In$_2$PAs (space group Pmn2$_1$, orthorhombic)
functional: PET-OMat-S+D3(BJ) (machine-learned potential)
average volume per atom: 27.0 Å³/atom

8H-SiC
functional: PET-OMAD-S (machine-learned potential)
average volume per atom: 10.3 Å³/atom
experimental value: volume 10.34 Å³/atom (8-layer polytype, diffraction)

Hf$_4$ZrN$_5$ (space group R$\bar{3}$m, rhombohedral), ε_[11$\bar{2}$0] = -0.5%, uniaxial
functional: DFT-PBEsol
average volume per atom: 11.4 Å³/atom

B$_2$NSb (space group P3m1, trigonal)
functional: DFT (LDA)
average volume per atom: 11.4 Å³/atom

rhombohedral BaTiO$_3$
functional: BLYP
average volume per atom: 14.1 Å³/atom
experimental value: volume 12.83 Å³/atom (diffraction)

ScCu2 (space group I4/mmm)
functional: DFT-PBE
average volume per atom: 15.1 Å³/atom

ZnIn$_5$ (space group R32, rhombohedral), +0.5% equibiaxial strain in (0001)
functional: MACE-MPA-0 (machine-learned potential)
average volume per atom: 25.6 Å³/atom

Ge$_2$CO$_2$ (space group I$\bar{4}$m2, tetragonal), +0.5% equibiaxial strain in (001)
functional: PBE+D3(BJ)
average volume per atom: 12.2 Å³/atom

IrCuGa$_6$ (space group P$\bar{6}$m2, hexagonal), 4 GPa
functional: DFT-PBEsol
average volume per atom: 15.4 Å³/atom

CaHf$_2$W$_2$S$_6$ (space group P4/mmm, tetragonal), 5 GPa
functional: CHGNet 0.3.0 (machine-learned potential)
average volume per atom: 18.2 Å³/atom

Y6ScGaN8 (space group C2/m), +3% uniaxial strain along [010]
functional: DFT-PBEsol
average volume per atom: 13.5 Å³/atom

HfTiC$_2$ (space group C2/m, monoclinic), +2.4% equibiaxial strain in (100)
functional: DFT-PBEsol
average volume per atom: 11.5 Å³/atom

InN
functional: GFN1-xTB (tight binding)
average volume per atom: 17.4 Å³/atom
experimental value: volume 15.39 Å³/atom (diffraction)

GeSiO$_4$ (space group P2$_1$, monoclinic), +0.75% equibiaxial strain in (001)
functional: PET-MAD-S 1.6 (machine-learned potential)
average volume per atom: 14.7 Å³/atom

PbCaTiSnO$_6$ (space group F$\bar{4}$3m, cubic)
functional: DFT-PBEsol
average volume per atom: 12.5 Å³/atom

WNi (space group P4/mmm, tetragonal)
functional: DFT (LDA)
average volume per atom: 12.6 Å³/atom

Al3InN4 (space group Cm)
functional: PET-OMat-S (machine-learned potential)
average volume per atom: 11.9 Å³/atom

NbNO (space group I4$_1$md, tetragonal), 4 GPa
functional: DFT-PBE
average volume per atom: 13.1 Å³/atom
experimental value: NbNO (P21/c) at ambient pressure: volume 10.65 Å³/atom (diffraction)

ScInGa2O6 (space group R3)
functional: WC
average volume per atom: 11.0 Å³/atom

Ga4AlAsPSb3 (space group P1), P1 order with 80% unlike pairs
functional: PET-MAD-S 1.6+D3(BJ) (machine-learned potential)
average volume per atom: 25.3 Å³/atom

Pb2SnNb3O9 (space group P-3m1), -1.6% biaxial strain in the (0001) plane
functional: DFT-r2SCAN
average volume per atom: 13.3 Å³/atom

WMoO$_6$ (space group P2$_1$, monoclinic), -1% equibiaxial strain in (001)
functional: DFT-PBEsol
average volume per atom: 13.9 Å³/atom

Cu$_2$CoSnS$_4$ (space group Fmm2, orthorhombic), ε_[001] = +3%, uniaxial
functional: SevenNet-0 (machine-learned potential)
average volume per atom: 19.7 Å³/atom
experimental value: unstrained Cu2CoSnS4 (I-42m): volume 19.63 Å³/atom (diffraction)

C15 CaAl$_2$ (space group Fd$\bar{3}$m, cubic)
functional: PET-OMAD-S (machine-learned potential)
average volume per atom: 20.9 Å³/atom
experimental value: volume 21.49 Å³/atom (diffraction)